Calculated properties

At the PBE level, zinc-blende InAs (F-43m) (-2% biaxial strain in the (001) plane) shows a ρ of 5.463 g/cm³, an average nearest-neighbor distance of 2.657 Å, a distance from indium to the closest atom in its first coordination shell of 2.657 Å, a longest center-to-vertex distance in the In coordination polyhedron of 2.657 Å and a relative change in the (001) interplanar spacing of 2.101 %. In experiments on unstrained InAs (F-43m), the density is 5.67 g/cm³.
At the PBEsol+D3 level, Al2CS (P3m1) shows a min. optical phonon freq. at Γ (imag. as negative) of 145.0 1/cm.
At the r2SCAN level, orthorhombic TiTaNbAl9 (Fmm2) shows a lattice constant a of 5.413 Å, a lattice constant b of 8.555 Å, a c-axis lattice parameter of 16.23 Å, a ρ of 4.989 g/cm³, an average nearest-neighbor distance of 2.698 Å and a distance from tantalum to the closest atom in its first coordination shell of 2.707 Å.
At the PBEsol+U level, tetragonal NiTa2O6 (P4_2/mnm) (without spin polarization) shows a total energy relative to the FM-initialised calculation of 1997 meV per Ni atom.
At the r2SCAN level, tetragonal Fe (I4/mmm) (+2.4% (001) biaxial strain) shows a mean atomic volume of 12 Å³ per atom. As measured, unstrained Fe (Im-3m) has a volume of 11.73 Å³/atom (diffraction).
According to PBEsol, tetragonal EuPd2Sn2 (P4/nmm) (+0.75% (100) biaxial strain) (remark: doubtful) has a near-Fermi-level density of states (DOS, window half-width ≈ 0.2 eV) of 1.042 states/eV per atom and a DOS spin polarization near E_F of 55.97 %.
According to PBE, tetragonal YMnSi (P4/nmm) has a near-Fermi-level density of states (DOS, window half-width ≈ 0.2 eV) of 0.746 states/eV per atom, a DOS spin polarization near E_F of -42.91 % and a maximum local spin moment of 1.956 μ_B.
At the PBE level, Mn5Ga3B (P63/mcm) shows a maximum local spin moment of 2.540 μ_B.
At the PBEsol level, trigonal ordered Ge0.375Si0.625 (P3m1) shows a min. optical phonon freq. at Γ (imag. as negative) of 61.23 1/cm.
According to PET-OMat-S (machine-learned potential), MgMn4S6 (R-3) has a mean atomic volume of 18 Å³ per atom.
At the r2SCAN+D3(BJ) level, rhombohedral InGaS3 (R-3) shows a calculated lowest direct bandgap of 1.334 eV. In experiments on InGaS3 (P61), the band gap is 2.73 eV (imaging spectroscopic ellipsometry).
At the vdW-DF-cx level, TaC (P-62m) shows a near-Fermi-level density of states (DOS, window half-width ≈ 0.2 eV) of 0.650 states/eV per atom.
At the HSEsol level, a sheet of TeMoO6 (remark: doubtful: this k-mesh is coarse for a metal) shows an ionization potential of 9.2 eV.
According to PBE, tetragonal La2PbSnS6 (I4/m) has a calculated lowest direct bandgap of 1.039 eV.
At the r2SCAN level, monoclinic ordered Sn0.25Ge0.75S (C2/m) (-3% equibiaxial strain in (001), other strain components zero) shows an average nearest-neighbor distance of 2.581 Å, a distance from germanium to the closest atom in its first coordination shell of 2.511 Å and a longest center-to-vertex distance in the Ge coordination polyhedron of 3.018 Å.
At the PW91 level, chalcopyrite CuAlS2 (I-42d) (-2% uniaxial strain along [001]) shows a calculated energy gap of 1.7 eV. In the lab, unstrained CuAlS2 (I-42d) shows a band gap of 3.5 eV (optical absorption and thermoreflectance).
According to PBEsol, monoclinic InGaPSb (Cm) (ε_[001] = -1.6%, uniaxial) has a strain energy of 1.242 meV per atom and an axial stress under uniaxial loading (tensile positive) of -0.888 GPa.
At the vdW-DF-C09 level, trigonal ordered GeS0.8Se1.2 (P-3m1) (+2.4% (0001) biaxial strain) shows a mean atomic volume of 21 Å³ per atom.
At the PET-OMAD-S (machine-learned potential) level, calcite-type CdCO3 (-0.75% (10-10) biaxial strain) shows a mean atomic volume of 11 Å³ per atom. Measurements on unstrained CdCO3 (R-3c) find a volume of 11.39 Å³/atom (diffraction).
At the PET-OMat-S (machine-learned potential) level, CrP (P63/mmc) shows a mean atomic volume of 12 Å³ per atom. Experiment gives CrP (Pnma) a volume of 12.47 Å³/atom (diffraction).
According to r2SCAN, tetragonal Ba3ZrTi2O9 (P4/mmm) (sheared by +1.5% between the [110] and [001] axes) has a calculated energy gap of 2.2 eV.
At the PBE level, monoclinic InGaBSb3 (Cm) (ε_[010] = +2%, uniaxial) shows a mean atomic volume of 28 Å³ per atom.
At the EAM (force field) level, monoclinic Ta4Co7Cu (C2/m) (+1% equibiaxial strain in (100), other strain components zero) shows a strain energy of 3.405 meV per atom and a mean in-plane stress (negative in compression) of 4.071 GPa.
According to PBE, tetragonal BaCdPF (P4/nmm) (remark: without LO-TO splitting) has a top zone-centre optical mode of 280 1/cm.